DFT results

[vdW-DF2] TiNbCu2 in Pmmm: calculated electronic band gap = 0.0 eV
[r²SCAN+D4] barium (Ba) in #229: calculated electronic band gap = 0.0 eV; vs measured: band gap 0 eV (a metal, no gap)
[GGA-PBE] zinc oxide (ZnO): calculated electronic band gap = 0.8 eV; vs measured: band gap 3.2 eV (wurtzite)
[GW (G₀W₀@PBE)] LiH in Fm-3m: calculated electronic band gap = 4.8 eV
[r²SCAN] rock-salt yttrium arsenide, -4.5% biaxial (001) strain at constant perpendicular cell length: calculated electronic band gap = 0.0 eV
[GGA-PBEsol] SrMg2Sb2 in P-3m1: calculated electronic band gap = 0.9 eV
[GGA-PBEsol] tetragonal AuCsBr3 perovskite (remark: doubtful): calculated electronic band gap = 0.4 eV; vs measured: band gap 1.6 eV (optical measurement)
[GW (G₀W₀@PBE)] AlBAs2 in #115: calculated electronic band gap = 1.2 eV
[GGA-PBEsol] fcc lanthanum, +2% biaxial (001) strain at constant perpendicular cell length: calculated electronic band gap = 0.0 eV; vs measured: unstrained La (Fm-3m): band gap 0 eV (a metal, no gap)
[GGA-PBEsol] NbSiAs in #129, at 6 gigapascals: calculated electronic band gap = 0.0 eV; vs measured: NbSiAs (P4/nmm) at ambient pressure: band gap 0 eV (a metal, no gap)
[GW (G₀W₀@PBE)] PdRb2F6 in #225: calculated electronic band gap = 6.1 eV
[r²SCAN] gamma-titanium aluminide, biaxial ε_∥ = +3%, (001) plane: calculated electronic band gap = 0.0 eV; vs measured: unstrained TiAl (phase not stated): band gap 0 eV (metallic, no gap)
[DFT-LDA] cubic Laves phase Pt2Na: calculated electronic band gap = 0.0 eV
[rSCAN] antifluorite sodium selenide, [001] axis strained uniaxially by -3%: calculated electronic band gap = 2.6 eV
[r²SCAN+D4] AgLi in #123: calculated electronic band gap = 0.0 eV
[HSE] B3N2As in #119, uniaxial ε_[100] = -3%, ε_⊥ = 0: calculated electronic band gap = 1.0 eV